Simulation summary

crystal & symmetry & case & theory & remark & result & measured \\
\hline
niggliite (PtSn) & - & +2% uniaxial strain along [11-20], other dimensions held & WC & - & density of states at the Fermi energy 0.400 states/eV per atom; Fermi velocity averaged over the Fermi surface 9.213 10⁵ m/s & - \\
Hg3S2Se & P-3m1 & on the lattice of Pb3S2Se & GGA-PBE & - & lowest zone-center optical phonon frequency (negative if imaginary) -160.3 cm-1 & - \\
hexagonal TiMoSe$_4$ & P$\bar{6}$m2 & +0.75% uniaxial strain along [0001] & LDA & - & mean density of states in a window of roughly ±0.2 eV centred on E$_F$ 0.231 states/eV per atom & - \\
ZrS2 & - & sheet, -1.5% biaxial strain in its plane & PET-OMat-S+D3(BJ) (machine-learned potential) & - & lowest zone-center optical phonon frequency (negative if imaginary) 159.5 cm-1 & - \\
tetragonal Ba$_2$FeNbO$_6$ & P4/mmm & -0.75% biaxial strain in the (001) plane & GGA-PBEsol & - & a 3.963 Å; cell length c 8.326 Å; mass per unit volume 6.596 g cm⁻³; average nearest-neighbor distance 2.132 Å; shortest O nearest-neighbour distance 1.968 Å; longest O bond length in the first coordination shell 2.195 Å & - \\
trigonal Sn$_2$CGe & P3m1 & - & LDA & - & lowest zone-center optical phonon frequency (negative if imaginary) 52.90 cm-1 & - \\
trigonal Cu$_2$GaAlO$_4$ & P$\bar{3}$m1 & - & HSE & - & computed band gap 2.87 eV & CuAl0.5Ga0.5O2 (alloy, R-3m): band gap = 2.84 eV (optical absorption) \\
orthorhombic In$_2$O$_3$ & Pnma & - & GGA-PBE & - & V/N 12.8 Å^3/atom & In2O3 (R-3c): volume = 12.61 Å³/atom (diffraction) \\
hexagonal NaInGeS$_4$ & P6$_3$ & - & GGA-PBE & - & V/N 30.5 Å^3/atom & - \\
B-Nb$_2$O$_5$ & C2/c & - & GGA-PBE & - & CBM effective mass 1.23 m₀ & Nb2O5 (α): electron mass = 4 m_e (oxygen-deficient, n-type, Seebeck effect) \\
rhombohedral BaAg$_2$Ga & R$\bar{3}$m & +1.5% biaxial strain in the (0001) plane & PET-MAD-S 1.6 (machine-learned potential) & - & V/N 26.8 Å^3/atom & - \\
rhombohedral Y$_2$AlN$_3$ & R3 & - & LDA & doubtful & CBM effective mass 0.72 m₀ & - \\